Simulation summary

LaCdB5O10 (space group No. 14) by DFT (r2SCAN) => theoretical smallest direct gap 5.29 eV
CsTl2ZnBr5 (space group I4/mcm) by hybrid DFT (HSE06) => theoretical smallest direct gap 4.01 eV, theoretical electronic band gap E_g with SOC included 3.68 eV, theoretical smallest direct gap including spin–orbit coupling (SOC) 3.68 eV
CeAcBeN3 (space group No. 11) by hybrid DFT (HSE06) => theoretical smallest direct gap 1.72 eV, theoretical electronic band gap E_g with SOC included 1.55 eV, theoretical smallest direct gap including spin–orbit coupling (SOC) 1.71 eV
LiCr5Se8 (space group No. 8) by hybrid DFT (HSE06) => theoretical smallest direct gap 1.18 eV
ZnBeI4 (space group No. 23) by hybrid DFT (HSE06) => theoretical smallest direct gap 4.49 eV, theoretical electronic band gap E_g with SOC included 3.69 eV, theoretical smallest direct gap including spin–orbit coupling (SOC) 4.10 eV
CsPuSeF2 (space group Cmcm) by hybrid DFT (HSE06) => theoretical smallest direct gap 1.09 eV
C30H22Co2N4O10 (space group No. 2) by hybrid DFT (HSE06) => theoretical smallest direct gap 3.25 eV
Ag2PbHgBr6 (space group No. 146) by hybrid DFT (HSE06) => theoretical smallest direct gap 2.68 eV, theoretical electronic band gap E_g with SOC included 2.26 eV, theoretical smallest direct gap including spin–orbit coupling (SOC) 2.54 eV
Na2Sr3NpO6 (space group No. 12) by hybrid DFT (HSE06) => theoretical smallest direct gap 3.76 eV
RbTcH2Cl8 (space group P-1) by hybrid DFT (HSE06) => theoretical smallest direct gap 0.77 eV
ordered In0.5Ga0.5S (space group No. 15) by r²SCAN+rVV10 => theoretical smallest direct gap 0.99 eV
Fe2PSe3 (space group No. 6) by hybrid DFT (HSE06) => theoretical smallest direct gap 0.54 eV
MnOF (space group No. 166) by hybrid DFT (HSE06) => theoretical smallest direct gap 2.32 eV
CsK2In3Cl6 (space group No. 12) by hybrid DFT (HSE06) => theoretical smallest direct gap 3.63 eV, theoretical electronic band gap E_g with SOC included 3.29 eV
C10H10Br2Cl4CoN2 (space group P-1) by hybrid DFT (HSE06) => theoretical smallest direct gap 3.39 eV
K3NaHf2Se6 (space group No. 12) by hybrid DFT (HSE06) => theoretical smallest direct gap 2.85 eV, theoretical electronic band gap E_g with SOC included 2.43 eV, theoretical smallest direct gap including spin–orbit coupling (SOC) 2.80 eV
LuVO4 (lutetium vanadate) (space group No. 125) by hybrid DFT (HSE06) => theoretical smallest direct gap 3.66 eV, theoretical electronic band gap E_g with SOC included 3.63 eV [measured: LuVO4 (I41/amd): optical gap 3.76 eV (at an unstated temperature, by optical absorption, on a single crystal), band gap 3.8 eV (single crystal)]
C16H13NO3 (space group P-1) by r²SCAN+rVV10 => theoretical smallest direct gap 2.01 eV
NaScSiS4 (space group No. 11) by hybrid DFT (HSE06) => theoretical smallest direct gap 3.01 eV, theoretical electronic band gap E_g with SOC included 2.94 eV
RbMnTiCl6 (space group No. 15) by hybrid DFT (HSE06) => theoretical smallest direct gap 2.74 eV
LiRuF6 (space group No. 148) by hybrid DFT (HSE06) => theoretical smallest direct gap 3.71 eV
AmGeO (space group No. 166) by hybrid DFT (HSE06) => theoretical smallest direct gap 1.52 eV
RbCuHF6 (space group No. 1) by hybrid DFT (HSE06) => theoretical smallest direct gap 3.09 eV
K2TlGdI6 (space group No. 5) by r²SCAN+rVV10 => theoretical smallest direct gap 2.57 eV, theoretical electronic band gap E_g with SOC included 2.17 eV
AuSbO4 (space group No. 9) by hybrid DFT (HSE06) => theoretical smallest direct gap 1.96 eV, theoretical electronic band gap E_g with SOC included 1.72 eV, theoretical smallest direct gap including spin–orbit coupling (SOC) 1.90 eV
Ca2PbCl6 (space group No. 162) by hybrid DFT (HSE06) => theoretical smallest direct gap 5.25 eV, theoretical electronic band gap E_g with SOC included 4.27 eV, theoretical smallest direct gap including spin–orbit coupling (SOC) 4.34 eV
Rb3ReH8 (space group No. 121) by hybrid DFT (HSE06) => theoretical smallest direct gap 3.24 eV, theoretical electronic band gap E_g with SOC included 3.24 eV, theoretical smallest direct gap including spin–orbit coupling (SOC) 3.24 eV
Na2PbGeBr6 (space group R3) by hybrid DFT (HSE06) => theoretical smallest direct gap 3.02 eV, theoretical electronic band gap E_g with SOC included 2.32 eV, theoretical smallest direct gap including spin–orbit coupling (SOC) 2.33 eV
C16H14CoN2O5 (space group No. 2) by hybrid DFT (HSE06) => theoretical smallest direct gap 3.23 eV
Cm(OH)2Cl (space group No. 11) by hybrid DFT (HSE06) => theoretical smallest direct gap 6.49 eV, theoretical electronic band gap E_g with SOC included 5.75 eV
FrTiBr3 (space group No. 12) by r²SCAN+U+rVV10 => theoretical smallest direct gap 1.96 eV, theoretical electronic band gap E_g with SOC included 1.91 eV
In2P2O7 (space group No. 14) by hybrid DFT (HSE06) => theoretical smallest direct gap 4.87 eV, theoretical electronic band gap E_g with SOC included 4.82 eV